Simulation summary

| compound | space group | system | functional | remark | result | observed |
|---|---|---|---|---|---|---|
| zircon-type TmVO<sub>4</sub> | - | - | PBE | - | volume per atom 13.4 Å^3/atom | volume 12.66 Å³/atom (diffraction) |
| 21R-SiC | - | +1.6% (10-10) biaxial strain, out-of-plane dimension fixed | GFN1-xTB (tight binding) | - | hole effective mass (harmonic mean over directions) 0.992 m_e | unstrained SiC (6H, P63mc): hole mass 1 m_e (single overall value) |
| AlBNAs | P-6m2, no. 187 | cell parameters taken from AlBNP | r2SCAN+rVV10 | - | calculated band gap 0.74 eV | - |
| NbMoS<sub>4</sub> | P-6m2, no. 187 | (0001) plane strained biaxially by +1% | PBE+D3(BJ) | - | DOS at the Fermi level 0.444 states/eV per atom; energy difference ΔE with respect to the unstrained lattice 2.848 meV/atom; mean biaxial stress (tension positive) 2.506 GPa | - |
| Sn<sub>4</sub>SSe<sub>3</sub> | P4/mmm, no. 123 | - | PBE | - | E<sub>f</sub> -0.42 eV atom⁻¹ | - |
| Sr<sub>2</sub>HfLaO<sub>6</sub> | Fm-3m, no. 225 | - | LDA | - | E<sub>f</sub> -3.21 eV atom⁻¹ | - |
| PdSi | Pmmn | - | PBEsol | - | E<sub>f</sub> -0.59 eV atom⁻¹ | PdSi (Pnma): formation enthalpy -54 kJ/mol, or -0.28 eV/atom |
| WMoS<sub>4</sub> | P-6m2, no. 187 | (0001) plane strained biaxially by -1.2% | PBEsol+SOC | - | hole effective mass (harmonic mean over directions) 0.727 m_e | - |
| YScAl<sub>2</sub>N<sub>4</sub> | Pmm2, no. 25 | - | PBEsol | - | calculated band gap 0.71 eV | - |
| InS | - | sheet, on the lattice of InSe | PBEsol | - | ionisation energy 6.15 eV | - |
| ZrSi<sub>5</sub>N<sub>8</sub> | F-43m, no. 216 | - | GFN1-xTB (tight binding) | - | volume per atom 9.6 Å^3/atom | - |
| SnSi<sub>5</sub>C<sub>6</sub> | C2, no. 5 | - | PBEsol | - | hole effective mass (harmonic mean over directions) 0.521 m_e | - |
| Nb2Ti2CN | Pm | - | PBE | - | near-Fermi-level density of states (DOS, window half-width ≈ 0.2 eV) 0.484 states/eV per atom | - |
| Ta3V3B8 | Cm | -2.4% biaxial strain in the (001) plane | r2SCAN | - | near-Fermi-level density of states (DOS, window half-width ≈ 0.4 eV) 0.326 states/eV per atom; energy difference ΔE with respect to the unstrained lattice 23.44 meV/atom; mean biaxial stress (tension positive) -16.88 GPa | - |
| HfMoN2 | P-6m2 | - | PBE | - | volume per atom 11.0 Å^3/atom | - |
| Sc<sub>7</sub>InN<sub>8</sub> | C2/m, no. 12 | under uniaxial strain of +2.25% in the [010] direction, other dimensions fixed | PET-OMAD-S (machine-learned potential) | - | energy difference ΔE with respect to the unstrained lattice 6.210 meV/atom; uniaxial tensile stress (negative in compression) 7.453 GPa | - |
| Zr<sub>4</sub>HfO<sub>10</sub> | Immm, no. 71 | - | r2SCAN | - | volume per atom 10.9 Å^3/atom | - |
| Zr4LiAlC2 | P-6m2 | - | PBE | - | near-Fermi-level density of states (DOS, window half-width ≈ 0.2 eV) 0.618 states/eV per atom | - |
| MgScSe2I | I-4m2 | at 6 GPa | PBEsol | - | volume per atom 25.7 Å^3/atom | - |
| CuNi2O3 | C2/m | - | r2SCAN | - | net magnetization 0.06 μ_B/atom | - |
| CrMoN<sub>2</sub> | P-3m1, no. 164 | - | PBE | doubtful | E<sub>f</sub> -0.45 eV atom⁻¹ | - |
| Pt<sub>6</sub>SbAs | I4mm, no. 107 | - | PBEsol | doubtful: it includes the strain energy of another functional's geometry | E<sub>f</sub> -0.11 eV atom⁻¹ | - |
| CuIn<sub>2</sub>O<sub>4</sub> | Fd-3m, no. 227 | - | PBEsol | - | volume per atom 12.6 Å^3/atom | CuIn2O4 (I4/mmm): volume 13.51 Å³/atom (diffraction) |
| MgCdZn<sub>2</sub>O<sub>4</sub> | Amm2, no. 38 | ε_[010] = -0.75%, uniaxial | PBE+D4 | - | calculated band gap 0.73 eV | - |
| LaLuY2O6 | P3m1 | -2.25% biaxial strain in the (0001) plane | PBE | - | volume per atom 13.9 Å^3/atom | - |
| NiAgAl<sub>2</sub> | R3m, no. 160 | (0001) plane strained biaxially by -1.5% | PBE | - | near-Fermi-level density of states (DOS, window half-width ≈ 0.2 eV) 0.475 states/eV per atom; ⟨v<sub>F</sub>⟩ 5.289 10⁵ m/s; mean biaxial stress (tension positive) -3.185 GPa | - |
| Au7Ag | Pmmm | +0.75% uniaxial strain along [001] | EAM (force field) | - | volume per atom 16.9 Å^3/atom | - |
| marcasite-type FeSe<sub>2</sub> | Pnnm, no. 58 | ε_[010] = -1.2%, uniaxial | PBE | doubtful | volume per atom 16.5 Å^3/atom | unstrained FeSe2 (Pnnm): volume 16.51 Å³/atom (148 K, diffraction) |
| ScCrO3 | R3c | spins alternating (10-10) planes | PBE | - | net magnetization 0.00 μ_B/atom | - |
| Mg<sub>3</sub>Be<sub>3</sub>Zn<sub>2</sub>S<sub>8</sub> | C2/m, no. 12 | - | PBE | - | hole effective mass (harmonic mean over directions) 0.801 m_e | - |
| Ga<sub>2</sub>AsBi | R3m, no. 160 | cell parameters taken from Ga<sub>2</sub>AsSb | PBE | - | calculated band gap 0.00 eV | - |
| RuFe<sub>2</sub>Pt | P4/mmm, no. 123 | ε_[110] = -0.8%, uniaxial | PBEsol | - | volume per atom 12.7 Å^3/atom | - |